First-principles data

ScNi5 (F-43m), (111) biaxial strain, ε = +1.6% by HSE06 -> calculated band-gap energy 0.0 eV
HgCd2STe2 (C2) by PBEsol -> Θ_D (elastic) 175.1 K
Ba6MgZnSe8 (R32) by PBEsol -> Θ_D (elastic) 211.8 K
CaHgI2 (R-3m), (11-20) biaxial strain, ε = +3% by r2SCAN0 -> calculated E_g^dir 5.232 eV
HfWO4 (Cmmm) by OFR2 -> D(E) averaged from about 0.2 eV below to about 0.2 eV above E_F 0.728 states/eV per atom
La2Ag3AuSi4 (C222), under 1.5 GPa pressure by PBEsol -> minimum optical phonon frequency ω_min at the Γ point (imaginary modes negative) 76.81 cm-1
LiZn2GaS4 (I-42m) by SevenNet-l3i5 (machine-learned potential) -> minimum optical phonon frequency ω_min at the Γ point (imaginary modes negative) 95.40 cm-1
Mg4NiRh (Cmmm), -1% biaxial strain in the (010) plane by PBEsol (remark: without LO-TO splitting) -> highest optical phonon frequency at Γ 315 cm-1
Heusler Co2MnGa (Fm-3m), +1% biaxial strain in the (111) plane by WC -> magnetic moment per atom 1.0 μB/atom; vs experiment: unstrained Co2MnGa (Fm-3m): saturation moment per atom = 1.02 μB
marcasite-type OsN2 by LDA -> D(E) averaged from about 0.2 eV below to about 0.2 eV above E_F 0.309 states/eV per atom
Ca2CuO3 (Immm), uniaxially strained by +1.5% along [001], zero transverse strain by HSE06 (remark: without LO-TO splitting) -> highest optical phonon frequency at Γ 647 cm-1; vs experiment: unstrained Ca2CuO3 (Immm): highest zone-centre phonon = 670 cm⁻¹ (powder, FTIR transmission)
MgBeZn2Se4 (P3m1) by r2SCAN+D3(BJ)-ATM (remark: without LO-TO splitting) -> highest optical phonon frequency at Γ 522 cm-1
Ag8TeF6 (R-3) by MS1 (remark: doubtful: it includes the strain energy of another functional's geometry) -> enthalpy of formation -0.8 eV/atom
TiTa2W3N6 (P3m1) by LDA (remark: doubtful: it includes the strain energy of another functional's geometry) -> enthalpy of formation -1.1 eV/atom
Hf2Zr2N3 (I4/mmm), constrained to the Hf2Nb2N3 lattice by r2SCAN+rVV10 -> D(E) averaged from about 0.2 eV below to about 0.2 eV above E_F 0.453 states/eV per atom
NaAgYInI6 (R3), (0001) biaxial strain, ε = -2% by r2SCAN -> energy relative to the unstrained structure 2.233 meV per atom, average in-plane stress (tensile positive) -0.447 GPa
Cu2B2S3Se (C2) by mBJ -> calculated E_g^dir 2.147 eV
SiSn (P63mc), -1.5% biaxial strain in the (0001) plane by r2SCAN+D3(BJ)+SOC -> calculated band-gap energy 0.5 eV
Hf2ZrNi4Sb4 (I-42m) by PBEsol -> B_0 123 GPa
TiTaNbRh (F-43m) by rSCAN (remark: doubtful: it includes the strain energy of another functional's geometry) -> enthalpy of formation -0.4 eV/atom
PbHgSTe (Pmm2), constrained to the CdHgSTe lattice by PBEsol -> minimum optical phonon frequency ω_min at the Γ point (imaginary modes negative) -70.77 cm-1
SnIn (C2/m) by PBEsol -> average volume per atom 26 Å³ per atom
GaAl2P2Sb (I-4m2) by PBEsol+D3 -> harmonic mean of the directional hole effective masses 0.229 m_0, G_H 38.92 GPa, VRH Young's modulus 99.69 GPa, C11 136.5 GPa, C12 32.18 GPa
RhCu7 (P4/mmm) by HSE12 -> D(E) averaged from about 0.2 eV below to about 0.2 eV above E_F 0.252 states/eV per atom